r²SCAN+SOC run on Nb2WMoC4 in P3m1, (11-20) surface, 7.4 Å film (remark: doubtful: it includes the strain energy of another functional's geometry) finished: surface energy per unit area = 3.0 J/m^2
r²SCAN run on Ca2CuO3 in Immm, (100)-oriented surface, 9.7 Å film finished: D(E) averaged from about 0.2 eV below to about 0.2 eV above EF = 0.207 states/eV per atom
SCAN+rVV10 run on Fr4RbBr5 in Immm, (100)-oriented surface, 10.2 Å film finished: ionization energy = 5.5 eV
HSEsol run on Ti3AlO in Cmcm, (110)-oriented surface, 5.8 Å film (remark: doubtful: it includes the strain energy of another functional's geometry) finished: surface energy per unit area = 2.3 J/m^2
GGA-PBEsol run on Mg2V3O8 in C2/m, (100)-oriented surface, 14.6 Å film finished: D(E) averaged from about 0.2 eV below to about 0.2 eV above EF = 0.229 states/eV per atom, spin polarisation near the Fermi level = 85.38 %, largest local magnetic moment (spin contribution) = 0.777 μB
optB88-vdW run on RbK2OCl in P4/mbm finished: B0 = 23 GPa
r²SCAN run on SrY4Rh5 in P4/mmm, (110)-oriented surface, 7.2 Å film finished: mean nearest-neighbour distance = 2.868 Å, film thickness measured between the outermost atomic centers = 5.765 Å, minimum nearest-neighbour distance = 2.706 Å
HSE run on Ta2Pt9Al in P4/mmm, V_Ta^× center, 24-atom cell finished: D(E) averaged from about 0.4 eV below to about 0.4 eV above EF = 0.364 states/eV per atom
HSE run on Ca3Pt7Al2 in C2/m, V_Ca^× center (20-fold site), 36-atom cell, from the pure elements (remark: doubtful: it includes the strain energy of another functional's geometry) finished: E_f = 2.5 eV
HSEsol run on ordered Zr0.5Ti0.5Pd in P4/mmm, (110)-oriented surface, 13.0 Å film finished: calculated bandgap = 0.0 eV
rMS-RPBEl run on VTaCSi in P-3m1, B_C center (next to 6 V), 1 in 8 finished: substitution energy E_sub = 0.2 eV
HSE run on GaAl4PAs4 in Cm, (010)-oriented surface, 6.0 Å film finished: calculated bandgap = 0.9 eV
DFT-LDA run on Au3Ag2In2 in C2/m, (001)-oriented surface, 12.9 Å film finished: D(E) averaged from about 0.2 eV below to about 0.2 eV above EF = 0.308 states/eV per atom
HSE run on ordered Sn0.5Ge0.25Si0.25 in P2_1/m, (001)-oriented surface, 14.0 Å film, hydrogen-capped finished: calculated minimum direct band gap = 1.008 eV
HSEsol run on H3OBr in R3m, nanosheet, 1 layer finished: calculated minimum direct band gap = 6.782 eV
GGA-PBEsol run on La2Cu3MnGe4 in P-4m2 finished: D(E) averaged from about 0.4 eV below to about 0.4 eV above EF = 0.440 states/eV per atom, spin polarisation near the Fermi level = -12.36 %, largest local magnetic moment (spin contribution) = 3.345 μB
GGA-PBEsol run on NbMoN2 in P-6m2, V_N^× center, 36-atom cell finished: D(E) averaged from about 0.4 eV below to about 0.4 eV above EF = 0.374 states/eV per atom
GGA-PBEsol run on Ti5Hf2C2N5 in P-1, V_N^× center (next to 3 Hf and 3 Ti), 28-atom cell finished: D(E) averaged from about 0.4 eV below to about 0.4 eV above EF = 0.338 states/eV per atom
r²SCAN+rVV10 run on Ag2TeI4 in I4/m finished: me* = 0.67 m_0
HSE run on ScHfZn2 in Fm-3m, (110)-oriented surface, 9.3 Å film finished: E_vac − EF = 4.0 eV
r²SCAN+SOC run on AgZn7Ga4 in P-3m1, Li_Ag center, 1 in 4 finished: D(E) averaged from about 0.4 eV below to about 0.4 eV above EF = 0.261 states/eV per atom
HSE06+D3 run on Mo2SSeTe2 in Cm finished: calculated bandgap = 1.3 eV
r²SCAN run on Sc2Pt2In in P4/mbm, (100) surface, 11.3 Å film finished: E_vac − EF = 3.4 eV
DD-PBE0 run on beta-Ga2Se3 finished: calculated largest gap near EF = 2.018 eV, calculated electronic gap between occupied and empty levels = 2.018 eV; vs measured: band gap 1.98 eV (β, 300 K, electrical)
r²SCAN+SOC run on Pt3Ge2 in Cmcm, Sc_Ge center (7-fold site), 1 in 12 (remark: doubtful: it includes the strain energy of another functional's geometry) finished: substitution energy E_sub = -1.2 eV
DFT-LDA run on TaRu3B in Pm-3m, Mo substituting for Ta, 1 in 8 finished: D(E) averaged from about 0.4 eV below to about 0.4 eV above EF = 0.348 states/eV per atom
rMS-RPBEl run on Ta6W5Al in C2/m, neutral Ta vacancy (next to 1 Al, 6 Ta and 7 W), 24-atom cell, from the pure elements (remark: doubtful: it includes the strain energy of another functional's geometry) finished: E_f = 4.8 eV
GGA-PBEsol run on CsKZnSn in Amm2, Na_K center, 1 in 8 finished: substitution energy E_sub = 0.3 eV
PBEsol+DMFT run on HfFeCo4 in F-43m finished: largest paramagnetic-state d-shell local moment at long times = 2.587 μB, instantaneous d-shell moment (maximum over sites) = 2.786 μB
r²SCAN run on SrY2O4 in Cmcm finished: V/N = 15 Å³ per atom; vs measured: SrY2O4 (Pnma): volume 14.58 Å³/atom (diffraction)
optPBE-vdW run on Y2Pd4ZnSi3 in P-4m2, neutral Y interstitial, 30-atom cell, from the pure elements (remark: doubtful: it includes the strain energy of another functional's geometry) finished: E_f = 3.6 eV
r²SCAN run on NiSn2 in Pnma, (010)-oriented surface, 8.0 Å film finished: D(E) averaged from about 0.2 eV below to about 0.2 eV above EF = 0.549 states/eV per atom